DFT results

Crystal, Symmetry, System, observed, Theory, Remark, Result
K2NbSbO6, I4/mmm, -, -, r2SCAN meta-GGA, -, ε_inf 4.54; lowest optical phonon frequency at Γ 121 cm^-1; highest Γ-point phonon frequency including LO–TO splitting 862 cm^-1; mean polar phonon frequency 200 cm^-1
silver tungsten sulfide, #121, -, -, r²SCAN+rVV10, -, "m*_DOS,e 2.88 m_0; electron effective mass in the lightest direction 1.33 m_0; largest principal value of the conduction-band effective mass tensor 2.65 m_0; splitting between the lowest and next conduction bands at the conduction band minimum 0.02 eV; hole density-of-states effective mass 3.32 m_0; mh* along the lightest direction 0.78 m_0"
mercury(I) sulfate, #15, -, -, r²SCAN+D4, -, mass per unit volume 6.77 g/cm3
RbCu3Br4, #155, -, -, r²SCAN+rVV10, -, atomic volume 26 Å3/atom
Ca2MgPd2, #12, -, -, r2SCAN meta-GGA, -, atomic volume 24 Å3/atom
TeI2, C2/m, -, -, "r²SCAN+rVV10 with independent particles and HSE06's gap, where absorption reaches 1 per μm", -, photon energy at which the absorption coefficient reaches 1 μm⁻¹ 1.13 eV
Sm3AgSiSe4S3, #173, temperature: 300, -, Boltzmann equation in r²SCAN+rVV10, -, "average lattice thermal conductivity at 300 K from the Boltzmann transport equation with r2SCAN 1.34 W m⁻¹ K⁻¹; worst-direction phonon thermal conductivity kph at 300 K (Boltzmann transport, r2SCAN) 1.06 W m⁻¹ K⁻¹; lattice thermal conductivity anisotropy ratio κ_max/κ_min at 300 K (BTE, r2SCAN) 1.80; mean relative phonon linewidth at 300 K (dispersion-corrected r2SCAN) 1.9 %; wave-like tunneling fraction of the lattice thermal conductivity at 300 K from r2SCAN with van der Waals corrections 13 %"
Ho3TaO7, #20, -, -, r2SCAN meta-GGA, without LO-TO splitting, highest phonon wavenumber at q = 0 (without LO–TO splitting) 898 cm^-1
Cs3Ag3As2, #166, "temperature: 600, doping: 19", -, scattering in proportion to the density of states in PBEsol, -, "S (ne = 10¹⁹ cm⁻³, T = 600 K, τ⁻¹ ∝ DOS) -264 μV/K; Seebeck coefficient at 600 K and a hole concentration of 10¹⁹ cm⁻³ (scattering rate proportional to the DOS) 482 μV/K"
Ca3SiO, C2221, -, "Ca3SiO (Pnma): band gap 0.87 eV (powder, diffuse reflectance)", HSE06 hybrid DFT, -, theoretical band-gap energy 1.0 eV
cesium alanate, #141, -, -, HSE06 hybrid DFT, -, theoretical Eg (direct) 5.56 eV
LiWO2(PO4), P1, -, -, r2SCAN meta-GGA, -, net magnetic moment μ 0.0 μ_B/atom